Computed values

* WS2 in P63/mmc, sheet, 2 layers: MS2 electron affinity (EA) 3.93 eV [experiment: WS2 (R3m): electron affinity 3.62 eV (film, 1 layer, inverse photoemission with UPS)]
* CdS in P63/mmc, (11-20) surface, 15.3 Å film: vdW-DF-cx electron affinity (EA) 5.12 eV [experiment: CdS (P63mc): electron affinity 4.5 eV (n-type)]
* 4H-PbI₂, two-dimensional (2D) nanosheet, 1 layer: PBEsol+D3(BJ) electron affinity (EA) 3.62 eV
* cubic Cu₄OS in P-43m, cubic, (110)-oriented surface, 9.6 Å film: PBE+U+D3(BJ) electron affinity (EA) 4.96 eV
* ordered GaTe₀.₅Se₀.₂₅S₀.₂₅, two-dimensional (2D) nanosheet: HSE (remark: doubtful) electron affinity (EA) 3.88 eV
* orthorhombic GeSe, two-dimensional (2D) nanosheet, 2 layers: DFT-LDA electron affinity (EA) 3.83 eV [experiment: GeSe (Pnma): electron affinity 4.27 eV (ionisation energy less the band gap)]
* rhombohedral K₄ZnP₂ in R-3m, rhombohedral, (11-20)-oriented surface, 14.1 Å film: DFT-LDA electron affinity (EA) 2.62 eV
* AlIn₂Se₂S, two-dimensional (2D) nanosheet: HSE06@PBE (remark: doubtful) electron affinity (EA) 3.72 eV
* monoclinic Ga₂O₃, (100)-oriented surface, 12.1 Å film: GGA-PBE electron affinity (EA) 4.99 eV [experiment: electron affinity 4 eV (single crystal, (100) face, photoemission spectroscopy)]
* RbBH₄, (001) surface slab, about 10 Å thick (on the ordered crystal's own axes): GGA-PBE electron affinity (EA) 0.95 eV
* monoclinic PbSnO₂ in P2₁/m, monoclinic, two-dimensional (2D) nanosheet, 2 layers: HSE06@PBE electron affinity (EA) 2.70 eV
* tetragonal AuBr in P4₂/ncm, tetragonal, two-dimensional (2D) nanosheet, 2 layers: vdW-DF-cx electron affinity (EA) 3.81 eV
* monoclinic Bi₂InSbTe₆ in Pm, monoclinic, two-dimensional (2D) nanosheet, 2 layers: PBE+D3(BJ) (remark: doubtful) electron affinity (EA) 4.77 eV
* In2PSb, (11-20) film, about 9 Å thick ({110} on the underlying cubic axes): revPBE+D3(BJ) electron affinity (EA) 3.81 eV
* monoclinic Mo₃S₄Se₂ in Cm, monoclinic, two-dimensional (2D) nanosheet, 2 layers: PBE+D3(BJ) (remark: doubtful) electron affinity (EA) 4.08 eV
* orthorhombic ordered Cd₀.₅Hg₀.₅S in Pmn2₁, orthorhombic, (100)-oriented surface, 8.3 Å film: DFT-LDA electron affinity (EA) 4.69 eV